{"compound": "MgP2SnS6", "system": "sheet", "method": "DFT (r2SCAN)", "lattice parameter along the a axis [Å]": 6.360, "z_max − z_min of the atomic positions [Å]": 3.353}
{"compound": "omega-phase titanium", "method": "DFT-LDA", "lattice parameter along the a axis [Å]": 4.452, "unit-cell edge length c [Å]": 2.769, "lab value": "a = 4.625, c = 2.813 Å (ω)"}
{"compound": "Ti3NiSi4", "space_group": "Pmc21", "system": "tantalum-on-titanium substitution (site 3 of 3), 16.7% Ta doping", "method": "DFT (PBE)", "lattice parameter along the a axis [Å]": 3.663, "length of lattice vector b [Å]": 9.622, "unit-cell edge length c [Å]": 6.543, "average bond length at the dopant site (7 nearest neighbors) [Å]": 2.669, "volume change per atom [%]": 0.306}
{"compound": "ZnHgSTe", "space_group": "R3m", "system": "arsenic-on-tellurium substitution, 25% As doping", "method": "DFT (PBE)", "lattice parameter along the a axis [Å]": 4.226, "unit-cell edge length c [Å]": 21.03, "average bond length at the dopant site (4 nearest neighbors) [Å]": 2.493, "volume change per atom [%]": -3.268}
{"compound": "zirconium titanate", "space_group": "Pc", "method": "DFT (PBE)", "lattice parameter along the a axis [Å]": 4.997, "length of lattice vector b [Å]": 4.998, "unit-cell edge length c [Å]": 5.413, "theoretical density [g/cm3]": 5.020, "average nearest-neighbor distance [Å]": 1.922, "cell angle beta (conventional cell) [°]": 96.33, "lab value": "ZrTiO4 (orthorhombic, Pbcn): density 5.15 g/cm³ (theoretical density from unit cell)"}
{"compound": "Hf2Ge", "space_group": "I4/mcm", "method": "DFT (PBEsol)", "lattice parameter along the a axis [Å]": 6.555, "unit-cell edge length c [Å]": 5.268, "theoretical density [g/cm3]": 12.61, "average nearest-neighbor distance [Å]": 2.748, "minimum interatomic distance [Å]": 2.634, "lab value": "a = 6.574, c = 5.361 Å (CuAl2 type)"}
{"compound": "silicon(IV) oxide", "space_group": "C2", "system": "aluminum-on-silicon substitution (site 2 of 3), 1 in every 8 substituted", "method": "DFT (PBE)", "lattice parameter along the a axis [Å]": 7.783, "length of lattice vector b [Å]": 12.25, "unit-cell edge length c [Å]": 5.006, "average bond length at the dopant site (4 nearest neighbors) [Å]": 1.744, "volume change per atom [%]": 3.862}
{"compound": "InGa3N4", "space_group": "P3m1", "system": "oxygen-on-nitrogen substitution (site 1 of 4), 25% O doping", "method": "DFT (PBEsol)", "lattice parameter along the a axis [Å]": 3.307, "unit-cell edge length c [Å]": 10.87, "average bond length at the dopant site (4 nearest neighbors) [Å]": 2.042, "volume change per atom [%]": 4.183}
{"compound": "TiNbSi4", "space_group": "Amm2", "method": "DFT (r2SCAN)", "lattice parameter along the a axis [Å]": 3.584, "length of lattice vector b [Å]": 3.534, "unit-cell edge length c [Å]": 13.75}
{"compound": "B20 PtAl", "system": "zinc-on-aluminum substitution, 1 in every 16 substituted", "method": "DFT (PBE)", "lattice parameter along the a axis [Å]": 4.918, "average bond length at the dopant site (7 nearest neighbors) [Å]": 2.673, "volume change per atom [%]": 0.136}
{"compound": "In3P2Sb", "space_group": "Imm2", "method": "DFT (PBE)", "lattice parameter along the a axis [Å]": 4.366, "length of lattice vector b [Å]": 13.11, "unit-cell edge length c [Å]": 6.178, "theoretical density [g/cm3]": 4.960, "average nearest-neighbor distance [Å]": 2.626, "minimum interatomic distance [Å]": 2.588}
{"compound": "HfPtS4", "space_group": "P2/m", "method": "r²SCAN+D3(BJ)", "lattice parameter along the a axis [Å]": 5.777, "length of lattice vector b [Å]": 3.590, "unit-cell edge length c [Å]": 5.928, "theoretical density [g/cm3]": 6.782, "cell angle beta (conventional cell) [°]": 91.67, "mean interlayer distance [Å]": 5.774}
{"compound": "MoCoAl10", "space_group": "R-3", "system": "zinc-on-aluminum substitution (next to 9 Al and 3 Co), 10% Zn doping", "method": "DFT (r2SCAN)", "lattice parameter along the a axis [Å]": 4.851, "unit-cell edge length c [Å]": 25.69, "average bond length at the dopant site (12 nearest neighbors) [Å]": 2.723, "volume change per atom [%]": -1.064}
{"compound": "titanium disilicide", "space_group": "C2/c", "system": "aluminum-on-silicon substitution (12-fold site), 1 in every 20 substituted", "method": "DFT (PBEsol)", "lattice parameter along the a axis [Å]": 3.525, "length of lattice vector b [Å]": 13.32, "unit-cell edge length c [Å]": 3.573, "average bond length at the dopant site (12 nearest neighbors) [Å]": 2.746, "volume change per atom [%]": 0.508}
{"compound": "Sn5Si3", "space_group": "Cm", "system": "carbon-on-tin substitution (site 5 of 5), 20% C doping", "method": "DFT (r2SCAN)", "lattice parameter along the a axis [Å]": 15.17, "length of lattice vector b [Å]": 4.072, "unit-cell edge length c [Å]": 7.064, "average bond length at the dopant site (4 nearest neighbors) [Å]": 2.326, "volume change per atom [%]": -16.70}
{"compound": "Hf2N2S", "space_group": "P63/mmc", "method": "DFT (PBE)", "lattice parameter along the a axis [Å]": 3.591, "unit-cell edge length c [Å]": 12.79, "theoretical density [g/cm3]": 9.694, "average nearest-neighbor distance [Å]": 2.256, "minimum interatomic distance [Å]": 2.119}
{"compound": "zinc-blende boron nitride", "system": "carbon-on-nitrogen substitution, 1 in every 27 substituted", "method": "DFT (PBEsol)", "lattice parameter along the a axis [Å]": 3.614, "average bond length at the dopant site (4 nearest neighbors) [Å]": 1.575, "volume change per atom [%]": 0.545}
{"compound": "CuSnS2", "space_group": "P4mm", "method": "rev-vdW-DF2", "lattice parameter along the a axis [Å]": 4.660, "unit-cell edge length c [Å]": 3.714, "theoretical density [g/cm3]": 5.073, "average nearest-neighbor distance [Å]": 2.448, "mean interlayer distance [Å]": 3.714}
{"compound": "Sc2GaAlO6", "space_group": "R3", "system": "zinc-on-gallium substitution, 1 in every 4 substituted", "method": "DFT (r2SCAN)", "lattice parameter along the a axis [Å]": 5.109, "unit-cell edge length c [Å]": 13.77, "average bond length at the dopant site (6 nearest neighbors) [Å]": 2.075, "volume change per atom [%]": 0.434}
{"compound": "ScIrAs", "space_group": "P31m", "method": "DFT (PBEsol)", "lattice parameter along the a axis [Å]": 6.476, "unit-cell edge length c [Å]": 3.993}
{"compound": "Au4Ag", "space_group": "R-3m", "method": "DFT (PBE)", "lattice parameter along the a axis [Å]": 2.918, "unit-cell edge length c [Å]": 36.41, "theoretical density [g/cm3]": 16.62, "average nearest-neighbor distance [Å]": 2.918, "minimum interatomic distance [Å]": 2.918}
{"compound": "IrAgCuAl9", "space_group": "P4mm", "method": "DFT (PBEsol)", "lattice parameter along the a axis [Å]": 3.928, "unit-cell edge length c [Å]": 11.75}
{"compound": "K2PtC2", "space_group": "P-3m1", "system": "gold-on-platinum substitution, +2% equibiaxial strain parallel to (0001), Au doping level 16.7%", "method": "DFT (PBE)", "lattice parameter along the a axis [Å]": 5.292, "unit-cell edge length c [Å]": 5.234, "average bond length at the dopant site (2 nearest neighbors) [Å]": 1.992, "volume change per atom [%]": 0.339}
{"compound": "ReAg2Cl6", "space_group": "R-3", "method": "rVV10", "remark": "not the ground state", "lattice parameter along the a axis [Å]": 6.563, "unit-cell edge length c [Å]": 16.89, "lab value": "a = 6.573, c = 16.731 Å (293 K, diffraction)"}